DFT results

perovskite sodium manganese trifluoride | DFT-r2SCAN | volume 12.5 Å³ per atom [observed: volume = 12.76 Å³/atom (diffraction)]
tetragonal HgHo3 [I-4, #82] | DFT-r2SCAN | volume 28.6 Å³ per atom
alpha-Zn2BaAs2 [Pnma, #62] | r2SCAN+D3 | volume 22.7 Å³ per atom [observed: volume = 23.19 Å³/atom (diffraction)]
monoclinic Co2Cs3O5 [Cm, #8] | r2SCAN+U | volume 24.1 Å³ per atom
rhombohedral Al8Fe9Gd2 [R-3m, #166] | DFT-r2SCAN | volume 14.7 Å³ per atom
rhombohedral WCrO3 [R-3, #148] | r2SCAN+U | volume 10.8 Å³ per atom
rhombohedral Fe3Mg3O8 [R-3m, #166] | r2SCAN+U | volume 10.4 Å³ per atom
monoclinic SrCsPS4 [P21/m, #11] | DFT-PBE | volume 30.2 Å³ per atom
monoclinic AuHg2Te2F [Pm, #6] | r2SCAN+D4 | volume 25.8 Å³ per atom
tetragonal Bi2Tl4SrCs2 [I4/mmm, #139] | DFT-PBE | volume 43.3 Å³ per atom
KAgCuF4 [I-4m2] | r2SCAN+rVV10 | volume 15.5 Å³ per atom
tetragonal Ga2Mg2BaN4 [P4/m, #83] | DFT-r2SCAN | volume 13.4 Å³ per atom